monoclinic C6H6O8N4F4 (100) surface (space group P21/c) by r2SCAN+rVV10 → ionization energy 7.59 eV
Tb4Pd4Tl2H (space group Amm2), no spin by r2SCAN meta-GGA → formation energy -0.81 eV/atom
orthorhombic LaAsTe (space group Pnma), interstitial Cl atom by the study of a defect (r2SCAN, against HSE06's band edges) → defect's formation energy in mid-gap, under the growth that favours it 2.91 eV, mid-gap cost of interstitial Cl from its element 0.48 eV
triclinic In11Sb3O24 (space group P1) by r2SCAN meta-GGA → density 7.17 g/cm³, energy above competing phases 18 meV/atom, cohesive energy 4.46 eV/atom
Heusler CuAuZn2 (space group Fm-3m) by r2SCAN meta-GGA → volume 14.1 Å³/atom; vs expt.: volume = 14.26 Å³/atom (diffraction)
tetragonal ordered HgSe0.75S0.25 (space group P-4m2) by r2SCAN+rVV10 → formation energy -0.22 eV/atom
trigonal V4Al2CN (10-10) surface (space group P-3m1) by RPBE → adsorption energy of CO by RPBE -1.22 eV
Nb2AlC MAX phase (10-11) surface (space group P63/mmc) by r2SCAN meta-GGA → surface energy 2.39 J/m2
selenospinel CuRh2Se4 by r2SCAN+rVV10 → density 7.20 g/cm³, energy above competing phases -27 meV/atom, cohesive energy 4.27 eV/atom, states at Fermi level 0.74 per eV per atom
AgIrTe4 (space group P2/m) by r2SCAN+rVV10 → formation energy -0.18 eV/atom
Ba6RhPt2 (space group Pnnm), (101) surface by r2SCAN meta-GGA → adsorption energy of H by r2SCAN -0.624 eV, adsorption energy of CO by r2SCAN -1.65 eV, adsorption energy of H less that of CO by r2SCAN 1.03 eV
rhombohedral CsMo6Te7 (cesium molybdenum telluride) (space group R-3), (10-11) facet, slab: large by learned potential, on a structure that it relaxed and DFT didn't → adsorption energy of H by a learned potential, on a structure that it relaxed and DFT didn't 0.12 eV, adsorption energy of OH by a learned potential, on a structure that it relaxed and DFT didn't 0.448 eV, adsorption energy of H less that of OH by a learned potential, on a structure that it relaxed and DFT didn't -0.33 eV
triclinic Cs8Mg3Hg(SeO4)8·24H2O (space group P-1) by r2SCAN meta-GGA → formation energy -1.23 eV/atom
triclinic Cu5Au4Al intermetallic (space group P-1) by r2SCAN+rVV10 → density 13.40 g/cm³, energy above competing phases 10 meV/atom, cohesive energy 4.09 eV/atom, states at Fermi level 0.28 per eV per atom
tetragonal RbPt5Ge2 (rubidium platinum germanide) (space group P4/mmm) by r2SCAN meta-GGA → bulk modulus 57 GPa
triclinic NaAg7Cd4Ge4S16 (space group P1) by r2SCAN meta-GGA → volume 23.2 Å³/atom